First-principles data

| formula | space group | case | method | remark | result | observed |
|---|---|---|---|---|---|---|
| SnSiO4 | Cmmm | -1% biaxial strain in the (010) plane | GW (G0W0 from LDA) | - | theoretical lowest direct band-gap energy E_dir 4.603 eV | - |
| tetragonal TiSnSr2O6 | P4/mmm | - | MACE-MPA-0 (machine-learned potential) | - | c44 87.14 GPa | - |
| monoclinic V2W2S3Se5 | Pm | - | PBE+D3(BJ) | - | E_f -0.74 eV/atom | - |
| tetragonal Mn2PCl | P4mm | - | DFT-PBE | doubtful: it includes the strain energy of another functional's geometry | E_f -0.26 eV/atom | - |
| MoIr | P-6m2 | - | DFT-PBE | - | mean atomic volume 15.0 Å³/atom | MoIr (Pmma): volume 14.64 Å³/atom (diffraction) |
| cubic trinickel aluminide | Fm-3m | - | EAM (force field) | without LO-TO splitting | ω_max(Γ) 353 cm-1 | - |
| FeRe2CSn | P4/mmm | - | DFT-PBEsol | not the ground state | net magnetization 0.25 μB per atom | - |
| tetragonal BiTb2O2 | I4/mmm | -3% (100) biaxial strain | WC | - | near-Fermi-level density of states (DOS, window half-width ≈ 0.2 eV) 2.356 states/eV per atom; degree of spin polarisation around EF -94.32 %; max. atomic spin moment ms 5.862 Bohr magnetons | - |
| Hf2SSe2Te | P3m1 | P3m1 order with 30% unlike pairs | SCAN | doubtful: it includes the strain energy of another functional's geometry | energy relative to the P3m1 ordering with 20% unlike pairs -4.639 meV/atom | - |
| monoclinic SnCSi2O8 | C2 | -2.25% (001) biaxial strain | SCAN | - | me* 0.65 mₑ | - |
| cubic nickel indium sulfide | Fd-3m | uniaxial strain ε = -1.5% along [111] | DFT-PBEsol | - | near-Fermi-level density of states (DOS, window half-width ≈ 0.4 eV) 0.665 states/eV per atom; degree of spin polarisation around EF -24.28 %; max. atomic spin moment ms 0.689 Bohr magnetons; E(ε) − E(0) 1.214 meV/atom; σ_uniaxial (tensile > 0) -1.307 GPa | - |
| SnSiS2Se2 | - | two-dimensional crystal | DFT-r2SCAN | doubtful | E_vac − E_VBM 6.30 eV | - |
| Sn3Se2Te | P-3m1 | -0.75% biaxial strain in the (0001) plane | DFT-PBE | - | minimum optical phonon frequency ω_min at the Γ point (imaginary modes negative) -42.38 cm-1 | - |
| monoclinic WHfO4 | Pc | shear strain of +1.2% between the [001] and [010] directions | DFT-PBEsol | - | mean nearest-neighbour distance 2.038 Å; minimum first-shell distance around Hf 2.034 Å; distance from hafnium to the furthest atom in its first coordination sphere 2.176 Å | - |
| Cu3Sn4O12 | Im-3 | - | DFT-PBEsol | - | near-Fermi-level density of states (DOS, window half-width ≈ 0.4 eV) 0.322 states/eV per atom; degree of spin polarisation around EF 33.29 %; max. atomic spin moment ms 0.175 Bohr magnetons | - |
| monoclinic Ge4SSe7 | Pm | - | PBE+D3(BJ) | - | near-Fermi-level density of states (DOS, window half-width ≈ 0.4 eV) 0.276 states/eV per atom | - |
| tetragonal WCuBa2O6 | P4/mmm | P4/mmm ordering, 33% unlike pairs | DFT-PBE | doubtful: it includes the strain energy of another functional's geometry | E − E(Fm-3m ordering) 39.67 meV/atom | - |
| tetragonal CoTiSr2O6 | P4/mmm | - | DFT-PBEsol | - | unit cell dimension a 5.369 Å; lattice constant c 3.855 Å; crystallographic density Dx 5.649 g/cm3; mean nearest-neighbour distance 2.046 Å | - |
| hexagonal TaTiN2 | P-6m2 | pressurized to 2 GPa | DFT-PBEsol | - | mean atomic volume 9.9 Å³/atom | - |
| GeGa2Te4 | I-4m2 | - | PET-MAD-S 1.6 (machine-learned potential) | - | mean atomic volume 27.8 Å³/atom | - |
| Sb2SeTe2 | - | two-dimensional crystal, isotropic in-plane strain of +1.5% | PET-OMat-S (machine-learned potential) | without LO-TO splitting | ω_max(Γ) 167 cm-1 | - |
| GeSSe | - | two-dimensional crystal, isotropic in-plane strain of -1.5% | PET-OMat-S (machine-learned potential) | - | E(ε) − E(0) 4.714 meV/atom; mean in-plane 2D stress (positive = tensile) -1.444 N/m | - |
| trigonal Co2FeSi6 | P-3m1 | uniaxial strain ε = -2% along [0001] | DFT-PBEsol | - | mean atomic volume 12.5 Å³/atom | - |
| rock salt indium nitride | Fm-3m | uniaxial strain ε = -0.8% along [001] | GFN1-xTB (tight binding) | - | mean atomic volume 14.3 Å³/atom | unstrained InN (P63mc): volume 15.39 Å³/atom (diffraction) |